Simulation summary

## BaPt (space group P6₃/mmc)
GGA-PBE results
net moment: 0.00 μB per atom

## KReCl₅ (space group C2/c)
r2SCAN meta-GGA results
energy of formation: -1.23 eV per atom

## BaInS2Cl (space group C2221)
r2SCAN+rVV10 results
density: 3.93 g/cm³
cohesive energy: 4.25 eV/atom

## ε-FeO(OH) (space group Pmn2₁)
r2SCAN+U results
volume: 8.3 Å³ per atom
measured: volume = 8.19 Å³/atom (diffraction)

## scheelite-type ScVO4 (space group I41/a)
r2SCAN meta-GGA results
energy of formation: -3.11 eV per atom

## SrCaTc₂O₆ (space group Pmc2₁), transition: Néel
PBE force theorem results
Curie-Weiss temperature by the force theorem: -679 K
magnon bandwidth by the force theorem: 287 meV
magnon speed by the force theorem: 102.1 km/s

## B2 NbRu (space group Pm-3m)
r2SCAN meta-GGA results
volume: 15.8 Å³ per atom
measured: volume = 16.14 Å³/atom (diffraction)

## LuW₄N (space group I4/mmm)
r2SCAN meta-GGA results
calculated band gap: 0.00 eV